DFT results

* dilithium sulfide (#139), neutral interstitial sulfur, biaxial ε_∥ = -1% on (001), 48 atoms/cell: DFT-PBEsol calculated widest band gap in the vicinity of the Fermi level 2.473 eV, calculated HOMO-LUMO gap 2.473 eV
* YSc2InN4 (#99), (001) biaxial strain, ε_∥ = -0.75%: DFT-PBE calculated widest band gap in the vicinity of the Fermi level 0.391 eV, calculated HOMO-LUMO gap 0.391 eV
* MgZnSSe (#156), neutral selenium vacancy (next to 4 Mg), 48-atom supercell: HSEsol calculated widest band gap in the vicinity of the Fermi level 1.871 eV, calculated HOMO-LUMO gap 1.871 eV
* Ba2ZrTiO6 (#99), neutral oxygen vacancy (next to 2 Zr), 30-atom supercell: WC calculated widest band gap in the vicinity of the Fermi level 2.072 eV, calculated HOMO-LUMO gap 0.000 eV [observed: undoped Ba2ZrTiO6 (alloy, Pm-3m): band gap = 3.3 eV (diffuse reflectance)]
* Li2AgNbS4 (P-42m), Br substituting for S, 6.25% Br: DFT-PBEsol calculated widest band gap in the vicinity of the Fermi level 1.674 eV, calculated HOMO-LUMO gap 0.264 eV
* SnSi3C4 (P3m1), neutral Sn vacancy, under -1.5% of biaxial strain in the (0001) plane (on the ordered crystal's own axes), 32-atom cell: DFT-r2SCAN (remark: doubtful: the moment doesn't fit the electron count, so bands are partly filled on this k-mesh) calculated widest band gap in the vicinity of the Fermi level 0.594 eV, calculated HOMO-LUMO gap 0.000 eV
* GeSi3 (#156): GFN1-xTB (tight binding) calculated widest band gap in the vicinity of the Fermi level 0.321 eV, calculated HOMO-LUMO gap 0.321 eV
* GaAl2P2As (#44), neutral arsenic on the phosphorus site, 30-atom supercell: SCAN calculated widest band gap in the vicinity of the Fermi level 1.703 eV, calculated HOMO-LUMO gap 1.703 eV
* GaAl5As6 (#8): AM05 calculated widest band gap in the vicinity of the Fermi level 1.318 eV, calculated HOMO-LUMO gap 1.318 eV
* BiSb3Te6, neutral Sb-on-Te antisite (site 3 of 6) in a sheet, 20-atom cell: DFT (LDA) calculated widest band gap in the vicinity of the Fermi level 0.585 eV, calculated HOMO-LUMO gap 0.000 eV
* InAlGa2O6 (#8), neutral oxygen vacancy (site 2 of 6), 30-atom supercell: HSE06@PBE calculated widest band gap in the vicinity of the Fermi level 3.396 eV, calculated HOMO-LUMO gap 3.396 eV
* InGa2N3 (I-4m2), under +2% of biaxial strain in the (001) plane (on the ordered crystal's own axes): PBE+D3(BJ) calculated widest band gap in the vicinity of the Fermi level 0.686 eV, calculated HOMO-LUMO gap 0.686 eV
* NaLiSiH6 (F-43m): HSE06@PBE calculated widest band gap in the vicinity of the Fermi level 2.648 eV, calculated HOMO-LUMO gap 2.648 eV
* Ga8Se5S3 (P3m1), Si substituting for Ga (site 5 of 8), 12.5% Si: PBE+D4 (remark: doubtful) calculated widest band gap in the vicinity of the Fermi level 0.231 eV
* HgZnS2 (#186): HSE06@PBE calculated widest band gap in the vicinity of the Fermi level 1.449 eV, calculated HOMO-LUMO gap 1.449 eV
* GeSi3O8 (#65), phosphorus substitutional on oxygen (site 1 of 3), sublattice concentration 1/16: DFT-HSE06 calculated widest band gap in the vicinity of the Fermi level 2.378 eV, calculated HOMO-LUMO gap 2.378 eV, cell spin magnetic moment 1 μB, highest spin magnetic moment among all atomic sites 0.431 μB